{"compound": "monoclinic ordered Si0.5Ge0.5SSe", "space_group": "P21/m, #11", "method": "PBE+D3(BJ)", "remark": "doubtful", "density of states within about 0.4 eV of the Fermi level [states/eV per atom]": 0.178}
{"compound": "cubic ordered Al0.25Ga0.75Sb", "space_group": "P-43m, #215", "system": "Sn substituting for Ga, 1 of 12 replaced", "method": "r2SCAN", "calculated widest gap near the Fermi level [eV]": 0.450, "calculated gap between filled and empty levels [eV]": 0.000}
{"compound": "AgCuAl2", "space_group": "Cm", "system": "(010) surface, 4.4 Å film", "method": "PET-OMAD-S (machine-learned potential)", "surface energy [J/m²]": 1.3}
{"compound": "FeB4", "space_group": "Pnnm", "system": "(010) surface, 5.3 Å film", "method": "LDA", "work function [eV]": 6.1}
{"compound": "rhombohedral ordered Hg0.5Zn0.5Se0.5Te0.25S0.25", "space_group": "R3m, #160", "method": "WC", "remark": "doubtful: it includes the strain energy of another functional's geometry", "energy of mixing from HgZnSeTe and HgZnSeS in the R3m structure [meV/atom]": 18.14}
{"compound": "Ti3Nb2CN4", "space_group": "Cm", "method": "r2SCAN", "density of states within about 0.4 eV of the Fermi level [states/eV per atom]": 0.384}
{"compound": "rock salt CdSe (110) surface", "system": "6.0 Å thick film", "method": "PBEsol", "calculated band gap [eV]": 0.0, "measured": "bulk CdSe (phase not stated): band gap = 1.74 eV (bulk material)"}
{"compound": "Ga6Te3SeS2", "system": "sheet", "method": "PBEsol", "remark": "doubtful", "ionization potential [eV]": 5.4}
{"compound": "monoclinic HfTaS2Te2", "space_group": "P2/m, #10", "system": "2D form, 1 ML", "method": "PBE+D3(BJ)", "formation energy [eV per atom]": -0.8}
{"compound": "CdZnSSe", "space_group": "P3m1", "method": "PBE0@PBE", "calculated smallest direct gap [eV]": 2.934, "measured": "Cd0.5Zn0.5S0.5Se0.5 (wurtzite, P63mc): band gap = 2.43 eV (film, 300 K, optical transmission)"}
{"compound": "monoclinic ordered PdTe0.5Se1.5", "space_group": "P21, #4", "method": "PET-OMat-S (machine-learned potential)", "volume [Å³ per atom]": 22}
{"compound": "trigonal ordered SbTe0.5Se0.5", "space_group": "P3m1, #156", "system": "P substituting for Te (site 2 of 3), 1 of 9 replaced", "method": "r²SCAN+D3(BJ)", "remark": "doubtful: it includes the strain energy of another functional's geometry", "substitution energy [eV]": 0.7}